According to r²SCAN with the RPA's correction, a neutral vacancy on the Cu sublattice in stannite copper cadmium germanium sulfide has a Cu vacancy formation energy with RPA correction of 0.88 eV.

According to r²SCAN+U+rVV10, cobalt thiocyanate (Co(SCN)2) [C2/m] has a theoretical VBM–CBM gap of 2.1 eV. In the lab, it shows a band gap of 3.2 eV (powder, diffuse reflectance).

According to r²SCAN, against HSE06's band edges, a B dopant on a Si site in silica (SiO2) [Ibam] has an acceptor CTL w.r.t. VBM of 2.86 eV and a deepest defect transition level, from the nearer of the VBM and CBM of 2.86 eV.

At the r²SCANh level, ScAsTe [Pnma] shows an E_f of -1.1 eV/atom.

According to a search for hops corrected in HSE06 (with a learned potential, which alone relaxed some or all structures), ZrVO4 [P2/c] (ion: O, by: vacancy, directions: 3) (remark: here with no correction for the supercell's size) has a V_O diffusion barrier E_mig for transport in all three directions at the HSE06 level of 0.89 eV.

At the HSE06 hybrid DFT level, HfTi3O8 [P2/c] shows an E_f of -3.3 eV/atom.

According to r²SCAN+rVV10, Be2Sn2As3P [C2] has a ρ of 4.96 g/cm3, an E_compound − E_competing phases of 2 meV per atom and a cohesive energy E_c of 3.69 eV/atom.

According to r²SCAN+rVV10, InSiS3 [P-31m] has a ρ of 3.63 g/cm3, an E_compound − E_competing phases of -1 meV per atom and a cohesive energy E_c of 4.07 eV/atom.

At the HSE06 hybrid DFT level, Ba2Ti3Nb4O18 [P2_1/c] shows a theoretical VBM–CBM gap of 4.3 eV.

According to r²SCAN+rVV10, ZnAlAsSe [Pmm2] has a ρ of 4.53 g/cm3, an E_compound − E_competing phases of 38 meV per atom and a cohesive energy E_c of 3.47 eV/atom.

At the RPBE level, the (131) surface plane of Hf6C5O [C2/m] shows a RPBE molecular adsorption energy of H2O of -0.46 eV.

At the r2SCAN meta-GGA level, Ba5In4Bi5 [P4nc] shows an E_f of -0.8 eV/atom.